Calculated properties

At the DFT-HSE06 level, CKN5O2 (space group Cc, No. 9) (-1% (001) biaxial strain) shows a calculated band gap of 4.4 eV.
According to DFT-HSE06, PdTe5 (space group C2/m, No. 12) has a calculated band gap of 0.0 eV.
According to r2SCAN+rVV10, GeH2Cl2 (space group C2/m) has a calculated band gap of 3.0 eV.
At the AM05 level, CoIr5 (space group Amm2, No. 38) (90° spin-spiral state) shows a calculated band gap of 0.0 eV.
At the DD-RSH-CAM+SOC level, F7PbSb (space group P-1, No. 2) shows a calculated band gap of 7.8 eV.
According to DFT-r2SCAN, CoTeBr (space group P3m1) (on the lattice of RhTeBr) has a calculated band gap of 0.9 eV.
At the DFT-PBEsol level, Ge3Hf8Ni (space group P422, No. 89) (shear strain of +3% between the [100] and [001] directions) shows a calculated band gap of 0.0 eV.
According to HSE06+D3(BJ), GeP (space group P-3m1, No. 164) has a calculated band gap of 0.0 eV. As measured, GeP (C2/m) has a band gap of 0.9 eV.
At the rVV10 level, Bi2ScTe4 (space group R-3m, No. 166) shows a calculated band gap of 0.0 eV.
According to DFT-HSE06, B2MnO6Sr (space group R-3, No. 148) (uud spin arrangement) has a calculated band gap of 3.8 eV.
According to DFT-HSE06, C3GePb8 (space group P3m1, No. 156) (+1% equibiaxial strain in (0001), other strain components zero) has a calculated band gap of 0.0 eV.
At the DD-PBE0 level, C2H2N6O4 (space group P21/c, No. 14) (under 4 GPa pressure) shows a calculated band gap of 6.2 eV.
At the DFT (LDA) level, RuN3O3I (space group P63mc) (on the lattice of RuN3O3Br) shows a calculated band gap of 0.8 eV.
According to DFT-HSE06, C10H10Br2N2Pd (space group C2/m, No. 12) (-3% (100) biaxial strain) has a calculated band gap of 3.5 eV.
According to vdW-DF2, MgO3V (space group Cmcm, No. 63) (+2.4% equibiaxial strain in (100), other strain components zero) has a calculated band gap of 1.3 eV.
According to DFT-r2SCAN, Al6CaNi2Sr (space group Amm2, No. 38) (at the lattice parameters of SrCaPt2Al6) has a calculated band gap of 0.0 eV.
According to DFT-HSE06, CaF6InNa (space group P3, No. 143) has a calculated band gap of 6.7 eV.
At the HISS level, C20H8Cl4N2 (space group P21/c, No. 14) (under 4 GPa pressure) shows a calculated band gap of 0.8 eV.
At the HSEsol level, Au8Cu2Mn (space group C2/m, No. 12) shows a calculated band gap of 0.0 eV.
According to DFT-PBEsol, Hf2CoGe (space group P21/m) has a calculated band gap of 0.0 eV.
At the HSE06+D3 level, GaInN2 (space group P-3m1, No. 164) shows a calculated band gap of 1.6 eV. In the lab, In0.5Ga0.5N (alloy, wurtzite, P63mc) shows a band gap of 1.75 eV (film, 295 K, optical absorption).
At the WC level, HgTe (space group F-43m) shows a calculated band gap of 0.0 eV. Measurements on HgTe (F-43m) find a band gap of 0.0 eV (zincblende, 298 K, zero-gap, direct).
At the DFT-r2SCAN level, Hg2BeTe3 (space group I4/mmm) shows a calculated band gap of 0.0 eV.
At the HSE06+D3 level, S8Ti3Zr (space group R-3m, No. 166) shows a calculated band gap of 0.8 eV.
At the mTASK level, C18H14O2Te2 (space group P-1, No. 2) shows a calculated band gap of 1.2 eV.
At the DFT (LDA) level, TiSn3S8 (space group R-3m) (+2% biaxial strain in the (11-20) plane) shows a calculated band gap of 0.2 eV.
According to DFT-PBEsol, zinc-blende NW has a calculated band gap of 0.0 eV.
At the DD-r2SCANH level, CNNaO (space group Cm, No. 8) shows a calculated band gap of 8.8 eV.
According to DFT-HSE06, KAlSe2 (space group I4/mcm) (+2.4% biaxial strain in the (001) plane, other dimensions held) has a calculated band gap of 3.8 eV.
According to DFT-HSE06, Ag3F7Zn2 (space group I4/mmm, No. 139) (under 8 GPa pressure) has a calculated band gap of 3.2 eV.
According to LDA (VWN), ScTe4Tl2Y (space group P2/m, No. 10) has a calculated band gap of 0.2 eV.
According to DFT-HSE06, CdHg4MgS6 (space group Cm, No. 8) has a calculated band gap of 1.4 eV.